DFT results

compound, space group, functional, result, experimental value
Cu3Ta4O12, Immm, "the learned potential PET-MAD, at its own relaxed structure and not DFT's", MLIP-relaxed volume 11.42 Å³/atom; MLIP formation energy (MLIP-relaxed structures) -2.344 eV per atom; ΔE_MLIP vs. competing phases (all phases MLIP-relaxed) 88 meV/atom, -
cryolite-type Na₃FeF₆, -, r2SCAN+U, volume per atom 12.3 Å³/atom, Na3FeF6 (P21): volume = 12.60 Å³/atom (diffraction)
ordered BaMnSb₀.₅As₁.₅, "Imm2, no. 44", r2SCAN+rVV10, formation energy per atom -0.97 eV per atom, -
Li₂YSi, "Cmcm, no. 63", PBE, formation energy per atom -0.35 eV per atom, -